DFT results

Calculations on intermetallic Mg3YLu3Co2 in Pm, No. 6 with PET-OMat-S (machine-learned potential) yield a G_VRH of 24.61 GPa, a VRH-averaged elastic modulus E of 62.66 GPa, a highest Γ-point phonon frequency of the simulation cell of 244.4 1/cm, a ΔE_mix vs. P2/m Mg3Y4Co2 and P2/m Mg3Lu4Co2 of 5.568 meV atom⁻¹, a ν (Hill average) of 0.273 and an isotropic aggregate VP of 3.493 km s⁻¹. With HSE06, we obtain for Al7P3As4 in R3m, No. 160 a calculated largest gap near EF of 2.040 eV and a calculated ε(lowest unoccupied) − ε(highest occupied) of 2.040 eV. Calculations on Bi substituting for Sn in BaB2SnO6 in R-3 (1 in 4) with r²SCAN yield a total spin magnetic moment of the cell of 0.999 Bohr magnetons and a maximum local spin moment of 0.179 Bohr magnetons. Calculations on the (010) surface of Ag2HgSiSeTe3 in Cm (8.8 Å film) with HISS yield an EA of 3.93 eV. With PBEsol, we obtain for the intermetallic MnCo4Ni4 (100) surface in I4/mmm, No. 139 (11.1 Å thick film) a density of states within about 0.2 eV of the Fermi energy of 1.282 states/eV per atom, a spin polarization near the Fermi level of -50.14 % and a maximum local spin moment of 2.992 Bohr magnetons. With BLYP, we obtain for Al_In in wurtzite indium arsenide in P6_3mc, No. 186 (5.56% Al-doped) a calculated ε(lowest unoccupied) − ε(highest occupied) of 0.000 eV. With N12-SX, we obtain for the (11-20) surface of K4CdBi2 in R-3m (9.1 Å film) an EA of 2.35 eV. Calculations on Zn substituting for Cd (site 2 of 4) in Cd5Hg3Te8 in P-4 (1 in 10) with LDA yield a calculated ε(lowest unoccupied) − ε(highest occupied) of 0.170 eV. Calculations on neutral v_Ti (site 1 of 3) in ordered Hf0.2Zr0.2Ti0.6N in I4mm, No. 107 (50-atom supercell, referenced to the pure elements) with HSE06 (remark: doubtful: it includes the strain energy of another functional's geometry) yield an E_form of 1.93 eV. Calculations on Hf_Ga (site 2 of 2) in monoclinic gallium(III) sulfide (on 1 of 12 sublattice sites) with r²SCAN yield a calculated largest gap near EF of 1.665 eV and a calculated ε(lowest unoccupied) − ε(highest occupied) of 0.202 eV. Experiment gives undoped Ga2S3 (monoclinic, Cc) a band gap of 3.05 eV (single crystal, 300 K, thermoreflectance). With vdW-DF-cx, we obtain for intermetallic Ti5Pt in Cmmm, No. 65 (remark: doubtful: it includes the strain energy of another functional's geometry) a formation enthalpy of -0.37 eV per atom. With PBEsol, we obtain for neutral v_O in americium oxychloride in P4/nmm, No. 129 (24-atom host supercell) an average nearest-neighbor outward relaxation at the defect site of 0.132 Å and a largest displacement magnitude among host-lattice atoms of 0.158 Å. With BEEF-vdW, we obtain for K_Sr in SrAuP (strontium gold phosphide) in P2_13, No. 198 (on 1 of 8 sublattice sites) a substitution energy E_sub of 1.65 eV. Calculations on a neutral Y-on-Mo antisite in Chevrel-phase YMo6S8 in R-3 (30-atom cell) with PBEsol (remark: doubtful: the average over energy may be far from the value at the Fermi level itself, and can even change the other way) yield a density of states within about 0.4 eV of the Fermi energy of 0.288 states/eV per atom. Calculations on Mo substituting for Ta in Ba2TiTaO6 in Fm-3m (1 in 4) with LDA yield a density of states within about 0.4 eV of the Fermi energy of 0.234 states/eV per atom and a maximum local spin moment of 0.758 Bohr magnetons. With PBEsol, we obtain for the Si2CGe (110) surface in Fmm2, No. 42 (6.5 Å thick film) an E_vac − E_VBM of 4.77 eV. With PBEsol, we obtain for SrPdIn in Pnma a density of states within about 0.4 eV of the Fermi energy of 0.523 states/eV per atom. Calculations on a slab cut parallel to the (100) plane of intermetallic CaMgPt2Al (thickness ≈ 10 Å, In substituted for the outermost Al) with r²SCAN (remark: doubtful) yield a density of states within about 0.2 eV of the Fermi energy of 0.383 states/eV per atom. Calculations on Li_Pd in YPdZnGe2 (yttrium palladium zinc germanide) in I-4m2, No. 119 (on 1 of 5 sublattice sites) with LDA yield a density of states within about 0.4 eV of the Fermi energy of 0.252 states/eV per atom. Calculations on Sb_Sn in intermetallic Y5Sn3 in P6_3/mcm, No. 193 (on 1 of 12 sublattice sites) with BEEF-vdW (remark: doubtful: it includes the strain energy of another functional's geometry) yield a substitution energy E_sub of -0.59 eV. With LDA, we obtain for ReWMoTaSe8 in Pmm2, No. 25 a density of states within about 0.4 eV of the Fermi energy of 0.430 states/eV per atom. Calculations on a neutral Se vacancy (next to 2 Sn and 1 Ti) in a sheet of TiSnS3Se (36-atom cell) with HSE12s yield a total spin magnetic moment of the cell of 2 Bohr magnetons and a maximum local spin moment of 0.749 Bohr magnetons. With r²SCAN, we obtain for the intermetallic Hf5In (110) surface in P4/mmm, No. 123 (6.6 Å thick film) an avg. NN distance rNN of 3.016 Å, a height difference between the highest and lowest nuclei in the film of 4.820 Å and a separation of the closest pair of atoms of 2.976 Å. Calculations on Co3Si2Ge in P-3m1, No. 164 with PBEsol yield a calculated energy band gap of 0.00 eV.